First-principles data

Within PBEsol, AlPb2AgLa [I-4m2, tetragonal] is found to have an atomic volume of 25.6 Å³/atom.
Within PET-OMat-S+D3(BJ) (machine-learned potential), orthorhombic molybdenum hexafluoride (+1.5% uniaxial strain along [001]) is found to have an atomic volume of 15.0 Å³/atom. Experiment gives unstrained MoF6 (Pnma) a volume of 14.21 Å³/atom (diffraction).
Within MS-B86bl, CdPb3S4 [P4/mmm, tetragonal] is found to have an atomic volume of 25.6 Å³/atom.
CdZn5S5Se [P3m1] was studied in PBEsol, where its atomic volume equals 20.6 Å³/atom.
Within HSE06, Zn4BeMgS6 [Cm, monoclinic] is found to have an atomic volume of 19.3 Å³/atom.
Within MACE-MPA-0 (machine-learned potential), Rb2Sb2SSe3 [P1] is found to have an atomic volume of 37.9 Å³/atom.
Within HSE06+D3, Ga3AlSe3S [P3m1] (+0.75% biaxial strain in the (0001) plane) is found to have an atomic volume of 24.6 Å³/atom.
NiPt4Fe5 [P4/mmm, tetragonal] was studied in EAM (force field), where its atomic volume equals 12.5 Å³/atom.
Within MACE-MPA-0 (machine-learned potential), Ba4NiAu [C2/m] is found to have an atomic volume of 47.6 Å³/atom.
Within r2SCAN, W2Ca2N5 [C2/m, monoclinic] is found to have an atomic volume of 14.6 Å³/atom.
GaPd6Zr [Cmmm, orthorhombic] (P4/mmm order) was studied in PET-OMat-S (machine-learned potential), where its atomic volume equals 15.7 Å³/atom.
Within PBEsol, Zn3HgSSe3 [Pm] is found to have an atomic volume of 23.1 Å³/atom.
Cu5RhPt4 [C2/m, monoclinic] was studied in r2SCAN, where its atomic volume equals 13.4 Å³/atom.
Ag4SbBi [F-43m, cubic] was studied in PBEsol, where its atomic volume equals 20.4 Å³/atom.
TaMoFe4 [P-3m1] (-1.2% biaxial strain in the (0001) plane) was studied in EAM (force field), where its atomic volume equals 12.9 Å³/atom.
Within r²SCAN+D3(BJ), C7H6FN3O4S2 [P1, triclinic] (-1.2% biaxial strain in the (001) plane) (remark: doubtful: the cell isn't fully relaxed) is found to have an atomic volume of 10.8 Å³/atom.
SnCs4O4 [C2/m, monoclinic] was studied in r2SCAN, where its atomic volume equals 26.0 Å³/atom. Experimentally, SnCs4O4 (P21/c) has a volume of 25.88 Å³/atom (diffraction).
Ga2In3As3Sb2 [I-4m2, tetragonal] (-1.6% uniaxial strain along [100]) was studied in PET-MAD-S 1.6 (machine-learned potential), where its atomic volume equals 28.4 Å³/atom.
Within PBEsol, Au5Cr [Pm, monoclinic] is found to have an atomic volume of 16.6 Å³/atom.
Within r2SCAN, MnCo2Ni9 [I4/mmm] (I4/mmm order with 56% unlike pairs) is found to have an atomic volume of 10.8 Å³/atom.
Ag2Nb5 [I4/mmm, tetragonal] was studied in r2SCAN, where its atomic volume equals 17.9 Å³/atom.
Sr2MgNbO6 [C2/m] (+3% biaxial strain in the (001) plane) was studied in PBEsol, where its atomic volume equals 13.1 Å³/atom.
Within HSE06+D3, ordered Sc2Se1.5Te1.5 [R-3m, rhombohedral] (-1.5% biaxial strain in the (0001) plane) is found to have an atomic volume of 26.7 Å³/atom.
Within rVV10, C18H14O2Se2 [P-1, triclinic] (+1.5% biaxial strain in the (001) plane) is found to have an atomic volume of 10.8 Å³/atom.
Within r2SCAN, B2 TiRu [Pm-3m] (-0.75% uniaxial strain along [111]) is found to have an atomic volume of 14.4 Å³/atom. Experiment gives unstrained TiRu (Pm-3m) a volume of 14.42 Å³/atom (diffraction).
Within PBEsol, FeSbSe [P2_1/c, monoclinic] (+1.2% biaxial strain in the (001) plane) is found to have an atomic volume of 17.8 Å³/atom.
Within PBEsol, MoTa5 [Cmmm, orthorhombic] (at 12 GPa) is found to have an atomic volume of 16.3 Å³/atom.
SnCuZr6 [Pm-3, cubic] was studied in r2SCAN, where its atomic volume equals 21.2 Å³/atom.
Within r²SCAN+rVV10, KCsGe2H6 [Pm, monoclinic] is found to have an atomic volume of 18.8 Å³/atom.
rock-salt sodium fluoride [Fm-3m, cubic] (-1.6% biaxial strain in the (001) plane) was studied in PBEsol, where its atomic volume equals 12.1 Å³/atom. In experiments on unstrained NaF (Fm-3m), the volume is 12.44 Å³/atom (303 K, diffraction).
Within MACE-MPA-0 (machine-learned potential), Ge [P43212] is found to have an atomic volume of 22.0 Å³/atom. In the lab, it shows a volume of 20.45 Å³/atom (diffraction).
A15 CoV3 (-2% uniaxial strain along [001]) was studied in HSE06, where its atomic volume equals 11.9 Å³/atom.